DFT results

Crystal  Space group  Functional  Mean atomic volume [Å^3/atom]  experiment
D0a Ni3Nb  -  HSE06 hybrid DFT  11.9  volume = 12.32 Å³/atom (diffraction)
Bi2Li4Ba  R-3m  PET-OMat-S (machine-learned potential)  26.4  -